First-principles data

When the niobium tungsten selenide NbWSe<sub>4</sub> (space group P-6m2) is calculated with rVV10, the lattice constant a is 3.427 Å and the lattice constant c is 13.07 Å.

We ran PBE on Pd<sub>2</sub>TeSe<sub>3</sub> (space group P2<sub>1</sub>) and found that its lattice constant a is 6.075 Å, its lattice constant b is 5.878 Å and its lattice constant c is 8.636 Å.

When aluminum at the zinc position (Al<sub>Zn</sub>) in magnesium zinc oxide Mg<sub>3</sub>ZnO<sub>4</sub> (space group R-3m) (16.7% Al) is calculated with LDA, the lattice constant a is 2.968 Å, the lattice constant c is 57.87 Å, the mean distance from the doped site to its 6 nearest neighbours is 1.957 Å and the change in volume per atom is 0.878 %.

When Sn<sub>2</sub>HfGeN<sub>4</sub> (space group Cm) is calculated with PBE, the lattice constant a is 9.531 Å, the lattice constant b is 5.897 Å and the lattice constant c is 5.336 Å.

We ran PBEsol on the indium gallium arsenide InGa<sub>5</sub>As<sub>6</sub> (space group Pm) and found that its lattice constant a is 7.018 Å, its lattice constant b is 4.053 Å, its lattice constant c is 9.925 Å and its β of the conventional cell is 90.00 °.

We ran r²SCAN on the indium gallium aluminum phosphide In<sub>2</sub>Ga<sub>2</sub>AlP<sub>5</sub> (space group R3m) and found that its lattice constant a is 3.982 Å, its lattice constant c is 49.00 Å, its density is 4.078 g/cm³, its mean distance to the nearest neighbour is 2.408 Å and its shortest distance between two atoms is 2.350 Å.

When antimony at the sulfur position (Sb<sub>S</sub>) (site 1 of 3) in Zr<sub>2</sub>S<sub>3</sub>Se (space group P3m1) (1 in 12) is calculated with PBE+D3(BJ), the lattice constant a is 3.651 Å, the lattice constant c is 11.66 Å, the mean distance from the doped site to its 3 nearest neighbours is 2.923 Å and the change in volume per atom is 0.596 %.

When a two-dimensional (2D) nanosheet of BiSbSe<sub>2</sub>Te is calculated with PBEsol, the lattice constant a is 4.127 Å, the lattice constant b is 7.165 Å and the height between the outermost atoms is 7.216 Å.

When In3GaSe3S (space group P3m1) (under -1.5% of biaxial strain in the (0001) plane (on the ordered crystal's own axes)) is calculated with PBE+D3(BJ), the lattice constant a is 3.867 Å and the lattice constant c is 16.68 Å.

We ran PBE on the gallium aluminum arsenide GaAl<sub>5</sub>As<sub>6</sub> (space group P3m1) and found that its lattice constant a is 4.060 Å and its lattice constant c is 19.88 Å.

We ran PBEsol on a substitutional Ga impurity at the Ge site in a sheet of GeBiSbTe4 (1 in 4) and found that its lattice constant a is 4.213 Å, its height between the outermost atoms is 11.01 Å, its mean distance from the doped site to its 3 nearest neighbours is 2.763 Å and its change in area per atom is -0.223 %.

We ran r²SCAN on the sodium ytterbium sulfide NaYbS<sub>2</sub> (space group R-3m) and found that its lattice constant a is 3.893 Å, its lattice constant c is 19.77 Å, its density is 4.996 g/cm³, its mean distance to the nearest neighbour is 2.741 Å and its shortest distance between two atoms is 2.693 Å. Experiment gives it a = 3.895, c = 19.831 Å (rhombohedral alpha-NaFeO2 delafossite, hexagonal setting, X-ray diffraction).